Ir2EuLa3Si6 (space group #191)
functional: r2SCAN
volume: 21.6 A^3/atom

Y(OH)S·H2O (space group #25)
functional: r²SCAN+rVV10
D_calc: 3.40 g/cm^3
ΔE vs. competing phases: 58 meV/atom
E_coh: 4.59 eV atom⁻¹

CdTe (space group #223)
functional: r²SCAN+rVV10
volume: 43.3 A^3/atom
measured: CdTe (F-43m): volume 34.01 Å³/atom (diffraction)

Sc5Pt3 (space group P63/mcm)
functional: r2SCAN
D_calc: 8.66 g/cm^3
ΔE vs. competing phases: 29 meV/atom
E_coh: 5.73 eV atom⁻¹
N(EF): 0.91 per eV per atom

VBO4 (space group #141), spin-restricted
functional: r2SCAN
calculated min. direct gap: 1.38 eV

Yb2CaI6 (space group #84)
functional: r2SCAN
volume: 58.1 A^3/atom

Hg2Mg (space group #139), compare: mixture
functional: PBEsol
V_PBEsol: 21.11 A^3/atom
formation energy calculated with the PBEsol functional: -0.215 eV atom⁻¹
measured: volume 21.60 Å³/atom (diffraction), formation enthalpy -60.5 kJ/mol, or -0.209 eV/atom (298 K, Knudsen effusion mass spectrometry)

CrEuO2 (space group #123)
functional: r2SCAN
calculated bandgap energy: 0.00 eV